{"compound": "Ba2Sn3O8", "space_group": "C2/m", "method": "r²SCAN", "pressure derivative of the highest mode frequency [cm-1/GPa]": 6.0, "mode Grüneisen parameter of the highest-frequency phonon": 1.01, "lowest mode Grüneisen parameter γi, excluding modes below 50 cm-1": -0.4, "B0 [GPa]": 104}
{"compound": "weberite-type Ca2Sb2O7", "method": "r²SCAN", "pressure derivative of the highest mode frequency [cm-1/GPa]": 6.7, "mode Grüneisen parameter of the highest-frequency phonon": 1.24, "lowest mode Grüneisen parameter γi, excluding modes below 50 cm-1": -0.3, "B0 [GPa]": 155, "measured": "bulk modulus = 154.6 GPa (295 K, high-pressure X-ray diffraction to 9.23 GPa)"}
{"compound": "Cd4TeS3", "space_group": "R3m", "method": "r2SCAN+rVV10", "pressure derivative of the highest mode frequency [cm-1/GPa]": 6.4, "mode Grüneisen parameter of the highest-frequency phonon": 1.22, "lowest mode Grüneisen parameter γi, excluding modes below 50 cm-1": 0.7, "B0 [GPa]": 56}
{"compound": "ErRhSi", "space_group": "Pnma", "method": "r²SCAN", "pressure derivative of the highest mode frequency [cm-1/GPa]": 3.5, "mode Grüneisen parameter of the highest-frequency phonon": 1.43, "lowest mode Grüneisen parameter γi, excluding modes below 50 cm-1": 0.8, "B0 [GPa]": 140}
{"compound": "BaAgSF", "space_group": "P4/nmm", "method": "r²SCAN", "pressure derivative of the highest mode frequency [cm-1/GPa]": 5.6, "mode Grüneisen parameter of the highest-frequency phonon": 1.10, "lowest mode Grüneisen parameter γi, excluding modes below 50 cm-1": 1.1, "B0 [GPa]": 58}
{"compound": "anti-K2NiF4-type Ca4Bi2O", "method": "r2SCAN+rVV10", "pressure derivative of the highest mode frequency [cm-1/GPa]": 14.8, "mode Grüneisen parameter of the highest-frequency phonon": 2.31, "lowest mode Grüneisen parameter γi, excluding modes below 50 cm-1": 0.37, "B0 [GPa]": 51}
{"compound": "LaIrGe", "space_group": "I4_1md", "method": "r²SCAN", "pressure derivative of the highest mode frequency [cm-1/GPa]": 4.2, "mode Grüneisen parameter of the highest-frequency phonon": 1.91, "lowest mode Grüneisen parameter γi, excluding modes below 50 cm-1": 0.5, "B0 [GPa]": 112}
{"compound": "Sr2DyRuO6", "space_group": "P21/c", "method": "r²SCAN", "pressure derivative of the highest mode frequency [cm-1/GPa]": 6.2, "mode Grüneisen parameter of the highest-frequency phonon": 1.24, "lowest mode Grüneisen parameter γi, excluding modes below 50 cm-1": 0.51, "B0 [GPa]": 152}
{"compound": "HgCd2S3", "space_group": "Cc", "method": "r2SCAN+rVV10", "pressure derivative of the highest mode frequency [cm-1/GPa]": 6.8, "mode Grüneisen parameter of the highest-frequency phonon": 1.43, "lowest mode Grüneisen parameter γi, excluding modes below 50 cm-1": -1.0, "B0 [GPa]": 63}
{"compound": "Mg3Ta6O11", "space_group": "P-3m1", "method": "r²SCAN", "pressure derivative of the highest mode frequency [cm-1/GPa]": 4.3, "mode Grüneisen parameter of the highest-frequency phonon": 1.27, "lowest mode Grüneisen parameter γi, excluding modes below 50 cm-1": -0.61, "B0 [GPa]": 204}
{"compound": "Te2O3F2", "space_group": "P-1", "method": "r2SCAN+rVV10", "pressure derivative of the highest mode frequency [cm-1/GPa]": -0.8, "mode Grüneisen parameter of the highest-frequency phonon": -0.04, "lowest mode Grüneisen parameter γi, excluding modes below 50 cm-1": -0.54, "B0 [GPa]": 33}
{"compound": "CaCu2O4", "space_group": "I4_1/a", "method": "r²SCAN", "pressure derivative of the highest mode frequency [cm-1/GPa]": 4.4, "mode Grüneisen parameter of the highest-frequency phonon": 0.80, "lowest mode Grüneisen parameter γi, excluding modes below 50 cm-1": 0.76, "B0 [GPa]": 125}
{"compound": "rocksalt EuTe", "method": "r2SCAN+rVV10", "pressure derivative of the highest mode frequency [cm-1/GPa]": 6.4, "mode Grüneisen parameter of the highest-frequency phonon": 2.10, "lowest mode Grüneisen parameter γi, excluding modes below 50 cm-1": 2.1, "B0 [GPa]": 37, "measured": "bulk modulus = 40 GPa (high-pressure compression)"}
{"compound": "CeMg3", "space_group": "Fm-3m", "method": "r²SCAN", "pressure derivative of the highest mode frequency [cm-1/GPa]": 7.7, "mode Grüneisen parameter of the highest-frequency phonon": 1.21, "lowest mode Grüneisen parameter γi, excluding modes below 50 cm-1": 1.21, "B0 [GPa]": 37}
{"compound": "TiGeSi", "space_group": "C2/c", "method": "r²SCAN", "pressure derivative of the highest mode frequency [cm-1/GPa]": 4.7, "mode Grüneisen parameter of the highest-frequency phonon": 1.63, "lowest mode Grüneisen parameter γi, excluding modes below 50 cm-1": 1.4, "B0 [GPa]": 132}
{"compound": "La3Au3Bi4", "space_group": "I-43d", "method": "r2SCAN+rVV10", "pressure derivative of the highest mode frequency [cm-1/GPa]": 3.4, "mode Grüneisen parameter of the highest-frequency phonon": 1.90, "lowest mode Grüneisen parameter γi, excluding modes below 50 cm-1": 0.8, "B0 [GPa]": 74}
{"compound": "RhAs", "space_group": "Pnma", "method": "r²SCAN", "pressure derivative of the highest mode frequency [cm-1/GPa]": 2.1, "mode Grüneisen parameter of the highest-frequency phonon": 1.39, "lowest mode Grüneisen parameter γi, excluding modes below 50 cm-1": 0.9, "B0 [GPa]": 171}
{"compound": "Bi4O7", "space_group": "P-1", "method": "r²SCAN", "pressure derivative of the highest mode frequency [cm-1/GPa]": 5.9, "mode Grüneisen parameter of the highest-frequency phonon": 0.70, "lowest mode Grüneisen parameter γi, excluding modes below 50 cm-1": -0.15, "B0 [GPa]": 76, "measured": "bulk modulus = 101 GPa (synchrotron powder XRD in a diamond anvil cell)"}
{"compound": "santarosaite (CuB2O4)", "method": "r²SCAN", "pressure derivative of the highest mode frequency [cm-1/GPa]": 4.7, "mode Grüneisen parameter of the highest-frequency phonon": 0.75, "lowest mode Grüneisen parameter γi, excluding modes below 50 cm-1": -0.8, "B0 [GPa]": 189}
{"compound": "Zr2Ga3", "space_group": "Fdd2", "method": "r²SCAN", "pressure derivative of the highest mode frequency [cm-1/GPa]": 3.6, "mode Grüneisen parameter of the highest-frequency phonon": 1.79, "lowest mode Grüneisen parameter γi, excluding modes below 50 cm-1": 1.2, "B0 [GPa]": 121}
{"compound": "Cu3MoS4", "space_group": "P-43m", "method": "r²SCAN", "pressure derivative of the highest mode frequency [cm-1/GPa]": -1.2, "mode Grüneisen parameter of the highest-frequency phonon": -0.12, "lowest mode Grüneisen parameter γi, excluding modes below 50 cm-1": -0.3, "B0 [GPa]": 41}
{"compound": "ordered W0.25Mo0.75Se2", "space_group": "P-6m2", "method": "r2SCAN+rVV10", "pressure derivative of the highest mode frequency [cm-1/GPa]": 2.2, "mode Grüneisen parameter of the highest-frequency phonon": 0.24, "lowest mode Grüneisen parameter γi, excluding modes below 50 cm-1": 0.19, "B0 [GPa]": 39}
{"compound": "CoAl2Si2", "space_group": "C2/m", "method": "r²SCAN", "pressure derivative of the highest mode frequency [cm-1/GPa]": 4.9, "mode Grüneisen parameter of the highest-frequency phonon": 1.48, "lowest mode Grüneisen parameter γi, excluding modes below 50 cm-1": 1.2, "B0 [GPa]": 133}
{"compound": "Ag2HgSiSe4", "space_group": "I-42m", "method": "r2SCAN+rVV10", "pressure derivative of the highest mode frequency [cm-1/GPa]": 7.9, "mode Grüneisen parameter of the highest-frequency phonon": 1.11, "lowest mode Grüneisen parameter γi, excluding modes below 50 cm-1": 0.3, "B0 [GPa]": 58}